DFT-r2SCAN run on Al2 Ga1 N3 (space group Cmc21) finished: Hill-averaged shear modulus GH = 125.8 GPa, Hill-averaged Young's modulus = 313.7 GPa, ν (Hill average) = 0.247, Vickers hardness (empirical model) = 19.00 GPa, longitudinal wave speed cL in a polycrystal = 9.356 km/s, S-wave velocity of the polycrystalline material = 5.425 km/s
EAM (force field) run on Ag1 Al6 (space group R-3) finished: Hill-averaged shear modulus GH = 26.16 GPa, Hill-averaged Young's modulus = 71.48 GPa, second-order elastic constant C11 = 125.6 GPa, second-order elastic constant C12 = 71.84 GPa, second-order elastic constant C13 = 69.06 GPa, second-order elastic constant C33 = 130.3 GPa
PET-OMAD-S (machine-learned potential) run on As1 P1 Ta2 (space group Amm2) finished: Hill-averaged shear modulus GH = 106.2 GPa, Hill-averaged Young's modulus = 266.8 GPa, highest zone-center phonon frequency of the computed cell = 375.1 cm⁻¹, energy relative to the composition-weighted average of TaAs and TaP in their P63/mmc forms = 1.851 meV per atom
MACE-MPA-0 (machine-learned potential) run on C2 Nb1 Ta1 (space group P4/mmm) finished: Hill-averaged shear modulus GH = 199.2 GPa, Hill-averaged Young's modulus = 504.9 GPa, second-order elastic constant C11 = 617.5 GPa, second-order elastic constant C12 = 288.1 GPa, second-order elastic constant C13 = 185.2 GPa, second-order elastic constant C33 = 707.6 GPa
rigid-ion Morse (force field) run on Ba1 O9 Sn3 Sr2 (space group P-3m1) finished: Hill-averaged shear modulus GH = 92.13 GPa, Hill-averaged Young's modulus = 230.6 GPa, highest zone-center phonon frequency of the computed cell = 828.9 cm⁻¹
SevenNet-l3i5 (machine-learned potential) run on Cd1 Hg1 Te3 Zn1 (space group Imm2) finished: Hill-averaged shear modulus GH = 14.07 GPa, Hill-averaged Young's modulus = 37.46 GPa, ν (Hill average) = 0.331, longitudinal wave speed cL in a polycrystal = 3.006 km/s, S-wave velocity of the polycrystalline material = 1.511 km/s, ΘD (elastic) = 155.4 K
EAM (force field) run on CoCu4 (space group C2/m) finished: Hill-averaged shear modulus GH = 53.30 GPa, Hill-averaged Young's modulus = 140.9 GPa
PET-OMat-S (machine-learned potential) run on Al2 As2 Ga3 P3 (space group R3m) finished: Hill-averaged shear modulus GH = 44.27 GPa, Hill-averaged Young's modulus = 110.0 GPa, second-order elastic constant C11 = 137.2 GPa, second-order elastic constant C12 = 42.23 GPa, second-order elastic constant C13 = 32.95 GPa, second-order elastic constant C33 = 148.6 GPa
MACE-MPA-0 (machine-learned potential) run on Al2 As12 Ga1 In9 (space group Cm) finished: Hill-averaged shear modulus GH = 22.26 GPa, Hill-averaged Young's modulus = 58.78 GPa, highest zone-center phonon frequency of the computed cell = 324.9 cm⁻¹, energy relative to the composition-weighted average of In3AlAs4 and In3GaAs4 in their R3m forms = -0.449 meV per atom
DFT-PBE run on Al1 Ga1 N1 P1 (space group R3m) finished: Hill-averaged shear modulus GH = 45.52 GPa, Hill-averaged Young's modulus = 118.7 GPa, second-order elastic constant C11 = 152.1 GPa, second-order elastic constant C12 = 72.00 GPa, second-order elastic constant C13 = 59.97 GPa, second-order elastic constant C33 = 228.8 GPa
PET-OMAD-S (machine-learned potential) run on Ga1 In4 P3 Sb2 (space group Cm) finished: Hill-averaged shear modulus GH = 25.28 GPa, Hill-averaged Young's modulus = 65.65 GPa, highest zone-center phonon frequency of the computed cell = 329.2 cm⁻¹, energy relative to the composition-weighted average of In4GaP5 and In4GaSb5 in their Imm2 forms = 38.46 meV per atom
PET-OMat-S (machine-learned potential) run on Ca1 Li1 Pt12 Zr2 (space group I4/mmm) finished: Hill-averaged shear modulus GH = 74.58 GPa, Hill-averaged Young's modulus = 196.1 GPa, highest zone-center phonon frequency of the computed cell = 346.5 cm⁻¹, energy relative to the composition-weighted average of CaZrPt6 and LiZrPt6 in their P4/mmm forms = 16.50 meV per atom
MACE-MPA-0 (machine-learned potential) run on Ge1 O4 Pb1 (space group Pmn21) finished: Hill-averaged shear modulus GH = 70.24 GPa, Hill-averaged Young's modulus = 181.7 GPa, highest zone-center phonon frequency of the computed cell = 678.0 cm⁻¹, ν (Hill average) = 0.293, longitudinal wave speed cL in a polycrystal = 5.541 km/s, S-wave velocity of the polycrystalline material = 2.997 km/s
DFT-r2SCAN run on Sc2InN3 (space group I4/mmm) finished: Hill-averaged shear modulus GH = 137.2 GPa, Hill-averaged Young's modulus = 335.8 GPa, second-order elastic constant C11 = 409.7 GPa, second-order elastic constant C12 = 77.16 GPa, second-order elastic constant C13 = 127.2 GPa, second-order elastic constant C33 = 340.8 GPa
PET-OMat-S (machine-learned potential) run on cubic perovskite CsHgCl3 finished: Hill-averaged shear modulus GH = 10.70 GPa, Hill-averaged Young's modulus = 28.39 GPa, second-order elastic constant C11 = 44.87 GPa, second-order elastic constant C12 = 18.33 GPa, second-order elastic constant C44 = 9.27 GPa, ν (Hill average) = 0.326
PBE+D4 run on zinc-blende InSb (space group F-43m) (remark: doubtful) finished: Hill-averaged shear modulus GH = 16.52 GPa, Hill-averaged Young's modulus = 43.79 GPa, second-order elastic constant C11 = 56.49 GPa, second-order elastic constant C12 = 34.55 GPa, second-order elastic constant C44 = 21.72 GPa, ν (Hill average) = 0.326; vs experimental value: shear modulus = 22.1 GPa (isotropic average of measured elastic constants), Young's modulus = 61.9 GPa (zincblende, isotropic polycrystal average), C11 = 67.2 GPa (single crystal, 298 K, adiabatic), C12 = 36.5 GPa (single crystal, 298 K, adiabatic), C44 = 30.2 GPa (ZnS type, single crystal, adiabatic), Poisson's ratio = 0.298 (isotropic average of measured elastic constants)